Calculations on Tb2PtCu (P2_1/m) with r2SCAN yield a shear modulus G of 28 GPa and a Young modulus of 76 GPa. Calculations on La2SnO5 (Pnma) with r2SCAN yield a shear modulus G of 59 GPa and a Young modulus of 156 GPa. Calculations on HoPd5As (P4/mmm) with r2SCAN yield a shear modulus G of 53 GPa and a Young modulus of 141 GPa. With r2SCAN, we obtain for CuSn2Sb3 (Cc) a shear modulus G of 24 GPa and a Young modulus of 62 GPa. Calculations on Cu3MgFe2O8 (C2/m) with r2SCAN+U yield a shear modulus G of 69 GPa and a Young modulus of 185 GPa. With r2SCAN, we obtain for CaPtCd2 (Pnma) a shear modulus G of 25 GPa and a Young modulus of 66 GPa. With r2SCAN, we obtain for Sr3PuN4 (Fmm2) a shear modulus G of 45 GPa and a Young modulus of 114 GPa. Calculations on calcite LuBO3 (R-3c) with r2SCAN yield a shear modulus G of 70 GPa and a Young modulus of 184 GPa. Calculations on Ti2TaAlC2 (P6_3/mmc) with r2SCAN yield a shear modulus G of 134 GPa and a Young modulus of 322 GPa. Calculations on Ta5Ga2Sn (Fmmm) with r2SCAN yield a shear modulus G of 88 GPa and a Young modulus of 228 GPa. With r2SCAN+rVV10, we obtain for PbCu2TeSe2 (Cmc2_1) a shear modulus G of 7 GPa and a Young modulus of 19 GPa. Calculations on Sr3Y2Ge3O12 (Ia-3d) with r2SCAN yield a shear modulus G of 56 GPa and a Young modulus of 145 GPa. Calculations on Tl2Cu3(SeO3)6 (P-1) with r2SCAN+U yield a shear modulus G of 17 GPa and a Young modulus of 44 GPa. With r2SCAN, we obtain for La4IrHg (F-43m) a shear modulus G of 19 GPa and a Young modulus of 51 GPa. Calculations on AlB2-type ScB2 with r2SCAN yield a shear modulus G of 204 GPa and a Young modulus of 455 GPa. Experiment gives it a Young's modulus of 480 GPa (experiment quoted from Levchenko et al.). Calculations on Nb3S2 (Pnma) with r2SCAN+rVV10 yield a shear modulus G of 80 GPa and a Young modulus of 210 GPa.